Compound	Symmetry	Case	Functional	Remark	Result	experimental value
La2Ag2Al	Immm	in the Ca2Ag2Al lattice	HISS	-	density of states within about 0.2 eV of the Fermi level 0.783 states/eV per atom	-
Rb2BiSbO4	C2	+3% [100] uniaxial strain	PBEsol	without LO-TO splitting	highest zone-center phonon frequency 583 cm⁻¹	-
PbGeSi2O8	Immm	-	PBEsol	-	formation energy -1.92 eV per atom	-
MgTa2O6	P4_2/mnm	-	r²SCAN	-	static dielectric constant 31.3	static permittivity 28 (powder, microwave dielectric measurement)
Hf2TiSnSe8	C2/m	-	rVV10	-	density of states within about 0.4 eV of the Fermi level 0.264 states/eV per atom; shear modulus (Hill average) 18.52 GPa; Young's modulus (Hill average) 47.33 GPa; highest zone-centre vibration of the computed cell 248.6 cm⁻¹; Poisson's ratio (Hill average) 0.278	-
Hf2NbSe2Te4	P3m1	-	HSE06	doubtful: it includes the strain energy of another functional's geometry	formation energy -0.99 eV per atom	-
HgGeSb2	R-3m	-	PBEsol	-	elastic constant C13 57.01 GPa; elastic constant C33 80.35 GPa; elastic constant C44 41.81 GPa; Poisson's ratio (Hill average) 0.339; longitudinal speed of sound in a polycrystal 3.340 km/s; transverse speed of sound in a polycrystal 1.647 km/s	-
Mn5Fe	P-62m	-	LDA	-	density of states within about 0.2 eV of the Fermi level 1.238 states/eV per atom	-